sulvanite Cu3NbS4 in P-43m, +2% uniaxial strain along [001]; r²SCAN; V/N 20.9 A^3/atom; vs expt.: unstrained Cu3NbS4 (P-43m): volume = 20.80 Å³/atom (294 K, diffraction)
tetragonal Ge₃Sn in P-4m2, No. 115, ε_[110] = -2.4%, uniaxial; DFT-LDA; V/N 24.3 A^3/atom
monoclinic Co₄GeSi₃ in P2₁, No. 4, ε_[001] = +1%, uniaxial; GGA-PBEsol; V/N 11.0 A^3/atom
tetragonal LaYFe₂O₆ in P4/mmm, No. 123; GGA-PBE; V/N 11.1 A^3/atom
tetragonal SrInTiO₄ in I4mm, No. 107, at p = 5 GPa; r²SCAN; V/N 12.9 A^3/atom
tetragonal Sr₃ZrTi₂O₉ in P4/mmm, No. 123, under biaxial strain of +1.6% in the (001) plane; rigid-ion Morse (force field); V/N 13.2 A^3/atom
rhombohedral GaAlO₃ in R3, No. 146, under biaxial strain of +2% in the (0001) plane; PET-OMat-S (machine-learned potential); V/N 10.2 A^3/atom
zincblende gallium arsenide in F-43m, No. 216; RPBE+D3; V/N 23.6 A^3/atom; vs expt.: volume = 22.59 Å³/atom (diffraction)
orthorhombic Fe₂Pt₃Ni₃ in Cmmm, No. 65; GGA-PBE; V/N 13.1 A^3/atom
rhombohedral Hf₂Zr₂C₃N in R-3m, No. 166, under biaxial strain of -2.4% in the (0001) plane; GGA-PBEsol; V/N 11.9 A^3/atom
Ba2YNbO6 in Fm-3m, +0.75% biaxial strain in the (001) plane; r²SCAN; V/N 15.3 A^3/atom; vs expt.: unstrained Ba2YNbO6 (Fm-3m): volume = 14.99 Å³/atom (diffraction)
B4NPSb2 in R3m; PET-MAD-S 1.6 (machine-learned potential); V/N 13.5 A^3/atom
monoclinic Pd₂NiPtGe₄ in Pm, No. 6, under biaxial strain of -2.4% in the (001) plane; GGA-PBEsol; V/N 15.0 A^3/atom
In5BN6 in P31m; r²SCAN; V/N 13.5 A^3/atom
monoclinic Pt₄GeSi₃ in Pm, No. 6, ε_[100] = +1%, uniaxial; GGA-PBEsol; V/N 15.3 A^3/atom
monoclinic AgCrMo₃O₈ in Cm, No. 8; PBE+U; V/N 12.8 A^3/atom
tetragonal YSi₂NbO₈ in I-4, No. 82; DFT-LDA; V/N 9.7 A^3/atom
hexagonal YPtMg in P-62m, No. 189; PET-OMat-S (machine-learned potential); V/N 21.4 A^3/atom
WN in P63mc; GGA-PBEsol; V/N 11.5 A^3/atom; vs expt.: WN (P-6m2): volume = 10.23 Å³/atom (diffraction)
GeNiSi in F-43m, -2% biaxial strain in the (001) plane; GGA-PBE; V/N 14.6 A^3/atom
orthorhombic Na₃RbF₄ in Cmmm, No. 65, ordering with Imma symmetry, 42% of pairs unlike; GGA-PBE; V/N 15.7 A^3/atom
monoclinic ZrPtS₄ in P2/m, No. 10, under biaxial strain of -3% in the (100) plane; DFT-LDA; V/N 18.1 A^3/atom
L12-ordered Au₃Cu, ε_[001] = +2%, uniaxial; GGA-PBEsol; V/N 15.7 A^3/atom; vs expt.: unstrained Au3Cu (Pm-3m): volume = 15.76 Å³/atom (diffraction)
tetragonal Ge₆S₃Se₂Te in P4/mmm, No. 123; SevenNet-l3i5 (machine-learned potential); V/N 22.4 A^3/atom
trigonal GaAl₅P₆ in P3m1, No. 156; SevenNet-l3i5 (machine-learned potential); V/N 20.9 A^3/atom
tetragonal Cu₃Br₂I in I4/mmm, No. 139; GGA-PBEsol; V/N 19.6 A^3/atom
monoclinic Ti₅MoC₆ in C2/m, No. 12; GGA-PBEsol; V/N 9.9 A^3/atom
rhombohedral PbCaF₄ in R-3m, No. 166; GGA-PBEsol; V/N 15.2 A^3/atom
hexagonal MgLaTl in P-62m, No. 189, ε_[11-20] = +1.6%, uniaxial; PET-OMAD-S (machine-learned potential); V/N 27.5 A^3/atom; vs expt.: unstrained MgLaTl (P-62m): volume = 28.07 Å³/atom (diffraction)
cubic Al₄SbAs₃ in P-43m, No. 215; GFN1-xTB (tight binding); V/N 22.6 A^3/atom
rocksalt cesium fluoride; MACE-MPA-0+D3(BJ) (machine-learned potential); V/N 27.4 A^3/atom; vs expt.: volume = 27.11 Å³/atom (diffraction)
monoclinic silicon carbide (SiC) in Cm, No. 8; GGA-PBE; V/N 10.6 A^3/atom; vs expt.: SiC (R3m): volume = 10.33 Å³/atom (diffraction)